DFT results

According to r²SCAN+rVV10, In2O (indium suboxide) in P63mc, No. 186 (spin polarization neglected) has an average volume per atom of 19.4 Å³ per atom. According to DFT (r2SCAN), AcAsS in Pnma, No. 62 has a shear modulus G of 42 GPa and a Young's modulus of 105 GPa. According to DFT (r2SCAN), Zr5W3Re4Si6 in Amm2 has a crystal density of 11.17 g/cm³, an E_hull (compound itself excluded from the hull) of 43 meV per atom, a cohesive energy per atom of 6.80 eV per atom and a density of states at the Fermi level of 0.25 per eV per atom. According to DFT-PBEsol, the MnP-type nickel monosilicide(111) surface (spin polarization neglected) has a γ_surf of 1.94 J m⁻². According to hybrid DFT (HSE06), CsCuS in Cmcm has a calculated bandgap energy of 2.71 eV. At the a hydrogen-like model (on r²SCAN's band mass) level, a Cd dopant on an Ag site in NaAgF2 in R-3m, No. 166 (remark: a hydrogen-like estimate) shows a dopant donor level below the CBM of 0.12 eV and a depth of the deepest CTL from the closest band edge of 0.12 eV. According to DFT (r2SCAN), CeCdF6 in R-3 has a crystal density of 3.71 g/cm³, an E_hull (compound itself excluded from the hull) of 56 meV per atom and a cohesive energy per atom of 4.66 eV per atom. According to DFT (r2SCAN), ScCo2 in P63/mmc (no spin) has a crystal density of 6.94 g/cm³, a cohesive energy per atom of 4.62 eV per atom and a density of states at the Fermi level of 0.66 per eV per atom. According to DFT (r2SCAN), Lu2MgZrS6 in C2/m, No. 12 has a shear modulus G of 33 GPa and a Young's modulus of 81 GPa. According to DFT (r2SCAN), AuGeP in R3m has a shear modulus G of 37 GPa and a Young's modulus of 96 GPa. According to r²SCAN+rVV10, orthorhombic indium monosulfide has an average volume per atom of 23.7 Å³ per atom. Measurements on it find a volume of 23.29 Å³/atom (diffraction). At the DFT (r2SCAN) level, SrCaBiTaO6 in R3, No. 146 shows a crystal density of 7.04 g/cm³, an E_hull (compound itself excluded from the hull) of 40 meV per atom and a cohesive energy per atom of 5.90 eV per atom.